DFT results

| compound | symmetry | case | theory | remark | calculated band gap [eV] | expt. |
|---|---|---|---|---|---|---|
| CdI2-type TiTe2 | - | +3% shear strain between [1-100] and [11-20] | SCAN+rVV10 | - | 0.0 | unstrained TiTe2 (P-3m1): band gap 0 eV (metallic, no gap) |
| Sr4GeTe5 | I4/mmm | on the lattice of Sr4SnTe5 | evGW0@r2SCAN | - | 1.6 | - |
| Lu2Pt2Al | C2/m, no. 12 | - | HSE06 | - | 0.0 | - |
| MgZrSiO5 | Cc | - | optB88-vdW | - | 4.3 | - |
| InGa2Si | Pmmm, no. 47 | on the lattice of InGa2Al | HSE12 | - | 0.0 | - |
| K2AsBr5 | C2 | on the lattice of K2SbBr5 | HSEsol | - | 3.0 | - |
| BaPbBO3Br | P3, no. 143 | +2.4% biaxial strain in the (0001) plane, other dimensions held | HSE06 | - | 5.2 | - |
| MgScNO | P4/mmm | at 10 GPa | HSE06 | - | 1.9 | - |
| CsK2Rb2F5 | C2/m, no. 12 | - | DSH | - | 11.5 | - |
| InAlB2P4 | Pmm2, no. 25 | at 2.5 GPa | r2SCANh | - | 1.1 | - |
| CaHgZn2Te4 | I-4, no. 82 | - | DD-r2SCANH | - | 1.7 | - |
| KAgO2 | C2/c, no. 15 | - | HSE06 | - | 2.9 | - |
| Ga6Se5S | P3m1 | - | HSE06+D3(BJ) | - | 1.8 | - |
| Ti2GaB6 | R-3m | - | HSE06 | - | 0.0 | - |
| Cu2HgGeSTe2Se | Cm, no. 8 | - | PBEsol | - | 0.0 | - |
| K2Mg3PbP4 | C222, no. 21 | - | r²SCAN | - | 0.6 | - |
| B2PSb | R3m, no. 160 | +4.5% biaxial strain in the (11-20) plane | r2SCAN50 | - | 2.5 | - |
| K2TiH5 | P4/mmm, no. 123 | - | HSE06 | doubtful: the run may have ended in a false, metastable or unconverged electronic or spin state | 0.0 | - |
| AlN | F-43m, no. 216 | at 6 GPa | HSE06 | - | 4.7 | AlN (zinc blende, F-43m) at ambient pressure: band gap 5.34 eV (indirect) |
| CuS | Pmmn | - | HSE12s | - | 0.0 | - |
| NiP2 | P2_1/c, no. 14 | - | r²SCAN | - | 0.0 | NiP2 (C2/c): optical gap 0.73 eV (300 K, direct) |
| GaIn2Sb3 | P3m1, no. 156 | - | SCAN | - | 0.0 | - |
| In3AlPAs3 | Pmm2 | at 1 GPa | rMGGAC | doubtful: the run may have ended in a false, metastable or unconverged electronic or spin state | 1.8 | - |
| HfVI6 | P-31m | - | HSE06+D3(BJ) | not the ground state | 1.8 | - |
| HfSn2S6 | R-3, no. 148 | at 2 GPa | HSE06+D3(BJ) | - | 1.2 | - |
| Na2Pb2S3 | C2/m | - | LDA | - | 0.8 | - |
| CaWO4 | I4_1/a, no. 88 | +3.38% shear strain between [110] and [001] | HSE06 | - | 5.8 | - |
| Cs3RbPd2Te4 | C2 | - | LDA | - | 0.7 | - |
| AuPd2Al4 | Cmmm | - | PBEsol | - | 0.0 | - |
| Sc4Si3 | I-43d, no. 220 | - | PBEsol | - | 0.0 | - |
| Cu2SnS2Se | Cmc2_1, no. 36 | - | PBEsol | - | 0.0 | - |
| ZrPtS3Te | P3m1, no. 156 | -0.5% biaxial strain in the (0001) plane | SG4 | doubtful: the gap is so narrow that the bands may be crossed or inverted | 0.1 | - |